Simulation summary

Task: estimate the r²SCAN, for the best-conducting or the mean polarisation result for monoclinic AgBr2 (space group No. 12) (wavelength: 700, thickness: 10).
Answer: Epl of the lowest plasmon mode (best-conducting or average polarization) 3.04 eV and ħω at interband Im ε = 1 (best-conducting or mean polarization) 1.00 eV

Task: estimate the r²SCAN+rVV10 result for rhombohedral Sn2AgLiTe3 (space group No. 160).
Answer: volume 28.4 A^3/atom

Task: estimate the r²SCAN result for monoclinic Bi4SnCd3Na2 (space group No. 8) (no spin).
Answer: crystal density 7.03 g/cm3, cohesive energy (E_coh) 1.94 eV atom⁻¹ and density of states at the Fermi level 0.196 per eV per atom

Q: What does r²SCAN give for trigonal Zr7Cs14AsF39 (space group No. 143)?
A: The high-frequency dielectric constant ε∞ is 2.55, the minimum optical vibrational frequency is 23 cm⁻¹, the highest Γ-point phonon frequency including LO–TO splitting is 567 cm⁻¹, the max. principal BEC of Zr is 11.30 e and the maximum principal refractive index n_max is 1.71.

Q: What does DD-r²SCANH give for chalcopyrite magnesium silicon phosphide?
A: The computed VBM–CBM gap is 2.21 eV.
When it is measured, the band gap is 2.34 eV (chalcopyrite, UV-vis-NIR transmittance).

Task: estimate the r²SCAN+rVV10, averaged at 300 K result for monoclinic SnZrO4 (space group No. 13).
Answer: mean hole effective mass mh* 2.88 m0

Task: estimate the r²SCAN result for orthorhombic WBaNa2O5 (space group No. 44).
Answer: net magnetization 0.00 Bohr magnetons per atom

Q: What does r²SCAN, from the optical spectrum give for tetragonal BiSrNaI2 (space group No. 129)?
A: The intraband plasma frequency is 3.96 eV.

Q: What does r²SCAN give for tetragonal NiLi2AsH (space group No. 123)?
A: The crystal density is 4.84 g/cm3, the cohesive energy (E_coh) is 3.00 eV atom⁻¹ and the density of states at the Fermi level is 0.304 per eV per atom.

Q: What does r²SCAN+rVV10, for one domain at 0 K give for ZnCN2 (space group I-42d)?
A: The absolute value of the piezoelectric charge constant d33 along the c axis is 0.0 pC/N.

Task: estimate the r²SCAN result for cubic Ni5PaH (space group No. 216).
Answer: net magnetization 0.00 Bohr magnetons per atom

Task: estimate the r²SCAN result for cubic Ti3MgN4 (space group No. 221).
Answer: crystal density 4.90 g/cm3, formation energy with respect to competing phases 7 meV per atom, cohesive energy (E_coh) 6.13 eV atom⁻¹ and density of states at the Fermi level 0.24 per eV per atom